Calculated properties

ScZr2N3 in C2/m; r²SCAN; magnetic moment per atom: 0.0 μB/atom
Lu6N5 in C2/m, (010) slab; r²SCAN; E_vac − E_F: 2.4 eV
Sc3Ga5O12 in P-1; the study of doping limits (r2SCAN, against HSE06's band edges); p-type pinning energy relative to the VBM: 1.02 eV; n-type doping limit below the CBM: 0.04 eV
PtBiSb in P213; r2SCAN+rVV10; enthalpy of formation: -0.4 eV/atom
AuCu3-type YSn3 in Pm-3m; r²SCAN; magnetic moment per atom: 0.0 μB/atom
MgZr3N4 in I4/mmm, dilute As solute; r²SCAN; enthalpy of dissolution per As atom: 1.94 eV; enthalpy of solution of As at saturation: 3.36 eV; volume change per As solute atom: 15.9 Å³
Ag2ZnIn2S5 in I-42d, (107) slab; r²SCAN (remark: may be polar); surface energy per unit area: 0.5 J m-2
Ag2GeTe2S in Cmc2_1, (100) slab; r²SCAN (remark: on (100), nearest to Ag and Ge); r2SCAN H2(g) dissociative chemisorption barrier: 1.553 eV
SrZnO2 in Pnma; DD-r2SCANH with spin-orbit coupling; calculated band-gap energy: 5.1 eV [expt.: SrZnO2 (Pnma): band gap 3.95 eV (nanostructure, optical absorption edge)]
SrCu4Ag in Cmmm, (110) slab; r²SCAN; surface energy per unit area: 1.1 J m-2
SrFe2AsP in I4mm; r²SCAN; enthalpy of formation: -0.7 eV/atom
CaAlTaO5 in C2/c; PBEsol; atomic volume: 13 Å³/atom [expt.: CaAlTaO5 (P21/c): volume 12.47 Å³/atom (170 K, diffraction)]
Ba5Sb2O2 in P4/mmm, (110) slab; r²SCAN; surface energy per unit area: 0.5 J m-2
Cu2InBTe4 in I-4; HSE06; calculated minimum direct energy gap: 1.67 eV
NaCl-type HoTe; r²SCAN; enthalpy of formation: -1.5 eV/atom
OsCu48Sn15 in Fmm2; r²SCAN; atomic volume: 14 Å³/atom
SrGa2S4 in Cccm; HSE06; calculated minimum direct energy gap: 3.94 eV
Sc2PdCu in P4/mmm, (111) surface; r²SCAN; E_vac − E_F: 3.4 eV
γ-Mo4O11 in Pnma; HSE06; magnetic moment per atom: 0.0 μB/atom
bcc Ta; r²SCAN; magnetic moment per atom: 0.0 μB/atom
TiCoPt in Cmcm; r²SCAN; magnetic moment per atom: 0.0 μB/atom
Hf4TlN2 in Cmcm, (130) surface; r²SCAN; surface energy per unit area: 1.4 J m-2
HfCu5Al7 in Imm2; r²SCAN; enthalpy of formation: -0.3 eV/atom
LuYO3 in P6_3cm; r²SCAN; atomic volume: 14 Å³/atom